SnSiC (P-3m1, No. 164), -1.5% [1-100] uniaxial strain / HSE06 (remark: doubtful) / calculated band gap 0.36 eV
Cd2HgZnSTe3 (Amm2, No. 38) / Stillinger-Weber (force field) / transverse speed of sound in a polycrystal 1.802 km/s / elastic Debye temperature 193.8 K
strontium tin fluoride SrSnF6 (Fm-3m, No. 225) / SevenNet-0 (machine-learned potential) / volume 21.4 Å³ per atom
silver mercury aluminum telluride AgHgAlTe3 (Cm, No. 8) / r²SCAN (remark: without LO-TO splitting) / top optical phonon 322 cm⁻¹
Ti2CuGe (P4/mmm), +1% biaxial strain in the (001) plane, other dimensions held / PET-OMat-S (machine-learned potential) / lowest optical phonon at the zone centre (negative if imaginary) 113.3 cm⁻¹
K2Ba2AsP (P-4m2, No. 115) / PBEsol+SOC / calculated band gap 0.88 eV
molybdenum iridium silicide Mo2IrSi3 (P4/mmm, No. 123), ε_biax = +3% in the (110) plane / PBEsol / calculated band gap 0.00 eV
ZrNiAl-type LaPdSn, +3% [11-20] uniaxial strain / CHGNet 0.3.0 (machine-learned potential) / lowest optical phonon at the zone centre (negative if imaginary) 32.34 cm⁻¹
radium magnesium calcium selenide Ra2MgCaSe4 (P2/m, No. 10) / PET-MAD-S 1.6+D3(BJ) (machine-learned potential) / shear modulus (Hill average) 24.88 GPa / Young's modulus (Hill average) 63.27 GPa / Poisson's ratio (Hill average) 0.272 / longitudinal speed of sound in a polycrystal 3.744 km/s / transverse speed of sound in a polycrystal 2.096 km/s / elastic Debye temperature 222.3 K
intermetallic Zr2AgIn (Pmmm, No. 47) / HSE06 / volume 20.9 Å³ per atom
intermetallic CaCu5 (F-43m, No. 216) / SOGGA / energy of formation 0.00 eV per atom
B2 CoSi, shear strain of +4.5% between the [001] and [110] directions / PBEsol / lowest optical phonon at the zone centre (negative if imaginary) 230.6 cm⁻¹
Zr2RuIn (P4/mmm), on the lattice of Zr2FeIn / HISS (remark: doubtful: it relaxed to a cell whose proportions differ from the given one's by over 8%) / lowest optical phonon at the zone centre (negative if imaginary) 94.70 cm⁻¹
HfSiO4 (P-421m, No. 113) / PET-MAD-S 1.6 (machine-learned potential) / mean lattice thermal conductivity at 300 K 6.999 W/(m K) / lattice thermal conductivity across the c axis at 300 K 6.740 W/(m K) / lattice thermal conductivity along the c axis at 300 K 7.516 W/(m K) / mean lattice thermal conductivity at 300 K with a single isotope of each element 7.026 W/(m K) [experimental value: HfSiO4 (I41/amd): thermal conductivity 11 W/(m K) (polycrystal, 295 K), thermal conductivity 13.3 W/(m K) (polycrystal, 97.6% dense, 303 K, laser flash and hot disk)]
CsSiSe3 (P-1, No. 2) / r²SCAN / volume 33.7 Å³ per atom
Zr4ZnSnC2 (P-6m2) / r²SCAN / density 6.761 g/cm³ / mean distance to the nearest neighbour 2.493 Å / lattice constant a 3.349 Å / lattice constant c 14.49 Å / mean distance from the Zn site to its 6 nearest neighbours 2.999 Å